DFT results

According to PET-OMAD-S (machine-learned potential), GaInPSb (P222₁, No. 17) has a bulk modulus of 56 GPa. According to PBEsol, AlCaSr₂ (P4mm, No. 99) has an a-axis length of 3.885 Å, a cell length c of 9.991 Å, a ρ_calc of 2.669 g cm⁻³ and an average distance from each atom to its closest neighbor of 3.423 Å. At the HSEsol level, chalcopyrite GaCuSe₂ (+0.75% biaxial strain in the (110) plane) shows a calculated energy gap of 1.36 eV. In the lab, unstrained GaCuSe2 (chalcopyrite, I-42d) shows a band gap of 1.7 eV (direct). At the r2SCAN level, Ge (P-62m) shows an atomic volume of 18.9 Å³/atom. Experimentally, Ge (Fd-3m) has a volume of 22.64 Å³/atom (298 K, diffraction). At the LDA level, CaCsP (P4/nmm, No. 129) (at 8 GPa) shows a lowest Γ-point phonon frequency excluding acoustic modes (imaginary reported as negative) of 68.69 cm^-1. At the HSE06+D3 level, MgGeO₃ (P2₁/m, No. 11) (+1.2% biaxial strain in the (001) plane) shows an a-axis length of 5.587 Å, a lattice parameter b of 3.010 Å, a cell length c of 7.387 Å, a ρ_calc of 3.925 g cm⁻³, an average distance from each atom to its closest neighbor of 1.791 Å and a min. O–1NN distance of 1.720 Å. Experimentally, unstrained MgGeO3 (ilmenite, R-3) has a density of 4.97 g/cm³. According to r2SCAN, TaAsO₅ (P4/n, No. 85) has a formation energy of -2.21 eV per atom. At the BEEF-vdW level, GaZr (P4/mmm, No. 123) shows a calculated energy gap of 0.00 eV. At the PBEsol level, Zn₄MgS₄Te (R3m, No. 160) (remark: doubtful: the gap is so narrow that the bands may be inverted) shows a hole effective mass (harmonic mean over directions) of 0.274 mₑ. At the r2SCAN level, ZnCdBe₂Te₄ (P3m1, No. 156) shows an effective mass of electrons of 0.38 mₑ. According to r2SCAN+D3(BJ), Mo2SSe2Te (R3m) (-2.4% biaxial strain in the (0001) plane) has an a-axis length of 3.245 Å, a cell length c of 39.69 Å, a ρ_calc of 7.013 g cm⁻³, an average distance from each atom to its closest neighbor of 2.506 Å, a min. S–1NN distance of 2.409 Å and a longest S–X distance (X = first-shell neighbor) of 2.409 Å. According to PBEsol, ZnPdSrBa (R3m, No. 160) has a lowest Γ-point phonon frequency excluding acoustic modes (imaginary reported as negative) of 57.14 cm^-1, a phonon-limited basal-plane resistivity at 300 K of 30.24 μΩ·cm, a c-axis electron-phonon resistivity at 300 K of 31.94 μΩ·cm, an electron-phonon interaction constant lambda of 0.214 and an electron mean free path at 300 K of 11.22 nm. At the r2SCAN level, Al₂Au₂Se₃S (P1, No. 1) shows an effective mass of electrons of 0.29 mₑ. At the LAK level, Mn₂La₂O₃Se₂ (I4/mmm, No. 139) shows a largest atomic spin magnetic moment of 4.380 Bohr magnetons. Measurements on it find an ordered moment of 4.147 μB (for Mn, 6 K, neutron powder diffraction). According to BEEF-vdW, InCuAuZr (F4̄3m, No. 216) has a lowest Γ-point phonon frequency excluding acoustic modes (imaginary reported as negative) of 103.8 cm^-1. At the rVV10 level, SiGeS₃Se (P1, No. 1) (remark: doubtful: it relaxed to a cell whose proportions differ from the given one's by over 8%) shows an atomic volume of 26.2 Å³/atom.